PET-OMAD-S (machine-learned potential) run on Ge3Si (P-6m2), +1% uniaxial strain along [0001] (remark: without LO-TO splitting) finished: highest optical phonon frequency at Γ = 435 cm^-1
DFT (PBE) run on GaSnB2 (R-3m), at 7.5 GPa finished: density of states within about 0.2 eV of the Fermi energy = 0.375 states/eV per atom, ⟨vF⟩ = 11.74 10⁵ m/s
DFT-LDA run on ordered In0.5Al0.25Ga0.25Sb0.75As0.25 (Amm2, No. 38) finished: incompressibility = 53 GPa
PET-OMat-S (machine-learned potential) run on TiMoGeSi3 (Amm2, No. 38) finished: lowest optical phonon frequency at Γ (imaginary shown as negative) = 154.9 cm^-1
PET-OMAD-S (machine-learned potential) run on SnReTe4 (P2/m, No. 10) (remark: doubtful: it relaxed to a cell whose proportions differ from the given one's by over 8%) finished: formation energy = 0.1 eV/atom
r2SCAN meta-GGA run on PbZrO3 (Amm2, No. 38) finished: effective mass of electrons = 0.36 m_e
DFT (PBEsol) run on cubic antiperovskite Ba3NBi finished: mean atomic volume = 34 Å3/atom
DFT (PBEsol) run on ordered Hf0.5Ti0.5WO4 (P2/m, No. 10) finished: mean atomic volume = 11 Å3/atom
DFT (PBE) run on ordered Ge0.2Si0.8C (P3m1, No. 156), on the lattice of SnSi4C5 finished: elastic constant C33 = 416.4 GPa, elastic constant C44 = 140.0 GPa
SevenNet-l3i5 (machine-learned potential) run on FeIr2Ni (P-6m2, No. 187) finished: formation energy = 0.0 eV/atom
PBE+D3 run on willemite-II Si3N4 (I-43d) (remark: doubtful: it includes the strain energy of another functional's geometry) finished: relative energy vs. the P63/m polymorph = 85.56 meV/atom
PBE+U run on Hg2Mn3VO8 (P-1, No. 2) finished: largest local spin magnetic moment μ_spin = 4.570 μB
PW91 run on CdMn4S5 (R-3m, No. 166), +1.5% biaxial strain in the (0001) plane, other dimensions held finished: density of states within about 0.2 eV of the Fermi energy = 0.452 states/eV per atom, spin polarization near EF = -4.13 %, largest local spin magnetic moment μ_spin = 4.316 μB
DFT (PBE) run on Ga2Al4AsPSb4 (P3m1, No. 156), -2.4% biaxial strain in the (0001) plane, other dimensions held finished: average nearest-neighbor distance ⟨dNN⟩ = 2.524 angstrom, shortest bond length from As to its first coordination sphere = 2.472 angstrom, maximum first-shell bond length around arsenic = 2.513 angstrom
DFT-LDA run on FeCoSeTe, sheet (remark: doubtful) finished: formation energy = 0.0 eV/atom
r2SCAN meta-GGA run on AlSb (F-43m) finished: static εr = 12; vs measured: static permittivity 12.04
r2SCAN meta-GGA run on 8H-SiC, +1.5% biaxial strain in the (0001) plane finished: calculated bandgap energy = 2.1 eV; vs measured: unstrained SiC (8H, P63mc): band gap 2.86 eV (indirect, exciton gap)
DFT-LDA run on thortveitite-type In2Si2O7, -1.5% biaxial strain in the (100) plane (remark: doubtful) finished: hole effective mass (harmonic mean over directions) = 1.874 m_e
MACE-MPA-0 (machine-learned potential) run on Nb3Zr2N5 (R-3m, No. 166) finished: arithmetic mean of the Voigt and Reuss shear moduli = 86.84 GPa, aggregate Young's modulus Y (VRH) = 237.2 GPa, elastic constant C11 = 403.4 GPa, elastic constant C12 = 220.5 GPa, elastic constant C13 = 259.6 GPa, elastic constant C33 = 363.6 GPa
DFT (PBEsol) run on Na3SbO4 (P-43n, No. 218), -1% biaxial strain in the (111) plane finished: effective mass of electrons = 0.40 m_e
DFT (PBEsol) run on Pb7S4Se3 (R-3m, No. 166), -1% uniaxial strain along [11-20] finished: length of lattice vector c = 72.82 angstrom, ρ_calc = 8.079 g/cm^3, average nearest-neighbor distance ⟨dNN⟩ = 2.973 angstrom, shortest bond length from S to its first coordination sphere = 2.949 angstrom, maximum first-shell bond length around sulfur = 2.961 angstrom, mean transverse strain ε_trans = 0.324 %
DFT (PBEsol) run on Sr2CoMoO6 (Fm-3m, No. 225), at 2 GPa finished: ρ_calc = 5.995 g/cm^3, average nearest-neighbor distance ⟨dNN⟩ = 2.087 angstrom
SevenNet-0 (machine-learned potential) run on Rb2Zr2O5 (P4/mmm, No. 123) finished: formation energy = -2.7 eV/atom
MS2 run on BaPd2Bi2 (P4/mmm, No. 123) finished: density of states within about 0.2 eV of the Fermi energy = 0.454 states/eV per atom
DFT (PBEsol) run on ordered Sc0.5In0.25Al0.25N (I-4m2, No. 119), -0.8% biaxial strain in the (100) plane finished: mean atomic volume = 11 Å3/atom
PW91 run on MgLi2Sn (Fm-3m) finished: density of states within about 0.2 eV of the Fermi energy = 0.237 states/eV per atom, ⟨vF⟩ = 7.937 10⁵ m/s
SevenNet-l3i5 (machine-learned potential) run on SrBi2TiO6 (R32, No. 155) finished: mean atomic volume = 17 Å3/atom
r²SCAN+D3(BJ) run on 2H-WS2 (P63/mmc, No. 194), -2.25% uniaxial strain along [11-20] (remark: without LO-TO splitting) finished: highest optical phonon frequency at Γ = 449 cm^-1; vs measured: unstrained WS2 (P63/mmc): highest zone-centre phonon 438.3 cm⁻¹ (powder, 300 K, infrared reflectance)
WC run on RuCoPtSi6 (Imm2, No. 44), -0.5% biaxial strain in the (100) plane finished: density of states within about 0.2 eV of the Fermi energy = 0.360 states/eV per atom
DFT (PBEsol) run on ordered CrW0.5Mo0.5N2 (P3m1, No. 156), -3.6% biaxial strain in the (0001) plane (remark: doubtful) finished: mean atomic volume = 9 Å3/atom
WC run on zinc-blende HgSe (F-43m, No. 216) finished: mean atomic volume = 29 Å3/atom; vs measured: volume 28.07 Å³/atom (diffraction)
MS2 run on ZrTiSi4 (F222) finished: density of states within about 0.2 eV of the Fermi energy = 0.336 states/eV per atom